Computed values

crystal; symmetry; system; method; remark; result; experiment
MoPd5; -; (10-10) slab, about 8 Å thick ({11-20} on the underlying hexagonal axes), with Ni for the outermost Pd; PBEsol; doubtful; net spin moment 0.07 μB per atom; -
HfH2S2; C2/m; -; r²SCAN+D3(BJ); -; "lattice parameter a 6.271 Å; lattice parameter b 3.626 Å; cell length c 8.324 Å; crystallographic density D_x 4.293 g/cm³; mean nearest-neighbor separation 1.819 Å; average bond length from Hf to its 6 closest atoms 2.535 Å"; -
TaMoN; No. 129; -; r2SCAN; -; "lattice parameter a 3.076 Å; cell length c 7.821 Å"; a = 3.081, c = 7.8 Å (diffraction)
full-Heusler VCo2Ga; -; Ir_Co center, 6.25% Ir; r2SCAN; -; "net spin magnetic moment per cell 16 Bohr magnetons; largest on-site spin moment 1.207 Bohr magnetons"; -
CeRuAsO; No. 129; (101) slab, 10.8 Å film; PBEsol+SOC; -; "average DOS within approximately ±0.2 eV of the Fermi level 1.624 states/eV per atom; largest on-site spin moment 0.522 Bohr magnetons; maximum magnitude of the site-projected orbital moment 0.727 Bohr magnetons"; -
ScAgGa; No. 71; -; PBEsol; -; E_form -0.46 eV atom⁻¹; -
BaAgCuSb2; No. 129; (100) slab, 9.4 Å film; r2SCAN; -; surface energy σ 0.65 J m-2; -
Ga4Al3InAs6Sb2; No. 8; -; HSE06; doubtful: it includes the strain energy of another functional's geometry; mixing energy relative to Ga2Al2As3Sb and Ga2In2As3Sb in the Cmm2 structure 5.785 meV atom⁻¹; -
Ca2AgAl7; No. 99; neutral V_Al center (site 4 of 5), 40-atom cell; HSE06; -; average DOS within approximately ±0.4 eV of the Fermi level 0.241 states/eV per atom; -
Y2NiAs2; No. 194; (11-20) slab, 8.1 Å film; r²SCAN+rVV10; -; surface energy σ 1.62 J m-2; -
Ti3MoAl2; No. 164; (10-10) slab, 15.4 Å film; HSE06; doubtful: it includes the strain energy of another functional's geometry; surface energy σ 2.52 J m-2; -
Ba6HfO8; Fm-3m; neutral Ba vacancy, 30-atom cell; rMS-RPBEl; -; "net spin magnetic moment per cell 1.999 Bohr magnetons; largest on-site spin moment 0.322 Bohr magnetons"; -